Simulation summary

Within r2SCAN+rVV10, SbAsTeSe2 (space group R3m) is found to have a cell volume per atom of 26.8 Å3/atom.
Within r2SCAN+U, Ni5Cs6F16 (space group Cmce, orthorhombic) is found to have an elastic shear modulus of 16 GPa and an elastic modulus (E) of 41 GPa.
Al2Ca5 (space group R-3m, rhombohedral) was studied in r²SCAN, where its B0 equals 29 GPa.
Within r²SCAN, GaMg2(11-20) (space group P-62c, hexagonal) is found to have a γ_surf of 0.83 J m⁻².
Sn2Zn2As3P (space group C2, monoclinic) was studied in HSE, where its theoretical minimum vertical gap between the valence and conduction bands equals 0.97 eV.
Within r2SCAN+rVV10, Cs2PbCl6 (space group Fm-3m) is found to have an elastic shear modulus of 8 GPa and an elastic modulus (E) of 21 GPa.
Within r²SCAN, NdRhIn2 (space group Cmcm) is found to have a B0 of 90 GPa.
Within r²SCAN, AlAgTeSe(102) (space group I2_12_12_1, orthorhombic) is found to have a γ_surf of 0.38 J m⁻².
Hf3VMn8 (space group P3m1) was studied in r²SCAN, where its elastic shear modulus equals 92 GPa and its elastic modulus (E) equals 204 GPa.
In2Ti2N (space group P6_3/mmc, hexagonal) was studied in r²SCAN, where its density equals 6.85 g/cm³, its energy above the lowest-energy combination of other phases equals 32 meV atom⁻¹, its energy of cohesion equals 4.73 eV atom⁻¹ and its electronic density of states at the Fermi level N(EF) equals 0.57 per eV per atom.
Within r²SCAN, AlBaH5 (space group Pna2_1, orthorhombic) is found to have a theoretical Eg of 3.18 eV.
FeTe3O7Cl (space group P2_1/c, monoclinic) was studied in r2SCAN+U+rVV10, where its B0 equals 40 GPa.
Al3YGe3 (space group P6_3/mmc, hexagonal) was studied in r²SCAN, where its net magnetic moment μ equals 0.00 Bohr magnetons per atom.
stannite CdCu2SiTe4 was studied in r²SCAN, where its B0 equals 54 GPa.
Co3Fe2Mn (space group P-3m1, trigonal) was studied in r²SCAN, where its maximum local magnetic moment equals 3.26 μB, its magnetic polarization J equals 2.36 T, its spin polarization ratio at the Fermi energy (absolute value) equals 78 % and its lowest energy among non-FM spin configurations, referenced to FM equals 210 meV per magnetic atom.
B2 AlNi was studied in revTPSS, where its net magnetic moment μ equals 0.00 Bohr magnetons per atom.
Cu6La2P5 (space group I4/mmm, tetragonal) was studied in r²SCAN, where its density equals 6.39 g/cm³, its energy above the lowest-energy combination of other phases equals 10 meV atom⁻¹, its energy of cohesion equals 4.37 eV atom⁻¹ and its electronic density of states at the Fermi level N(EF) equals 0.36 per eV per atom.
Ga2GeTe (space group I-42d) was studied in G₀W₀@r2SCAN, where its minimum over k of Ec(k) − Ev(k) in r2SCAN-based G0W0 equals 1.18 eV and its minimum direct gap minus fundamental gap from G0W0 on top of r2SCAN equals 0.00 eV.
Y2S3 (space group C2/m, monoclinic) was studied in r²SCAN, where its formation energy from the elements equals -2.39 eV atom⁻¹. As measured, Y2S3 (P21/m) has a formation enthalpy of -1180 kJ/mol (298 K).
Within r2SCAN+U, MnTiO3 (space group Pnma) is found to have an elastic shear modulus of 104 GPa and an elastic modulus (E) of 268 GPa.
Within r²SCAN, the (110) surface of HfMoSi (space group Pnma) is found to have a work function Φ of 3.94 eV.
Within r²SCAN, beta-MgSO4 is found to have a B0 of 77 GPa. When MgSO4 (Cmcm) is measured, the bulk modulus is 64.11 GPa (neutron powder diffraction to 6.4 GPa at room temperature).
Within r²SCAN, SiSe2 (space group Ibam, orthorhombic) is found to have a cell volume per atom of 30.6 Å3/atom. Experiment gives it a volume of 28.25 Å³/atom (diffraction).
Within HSE, Cu2MnSiSe4 (space group Pmn21) is found to have a theoretical minimum vertical gap between the valence and conduction bands of 2.10 eV.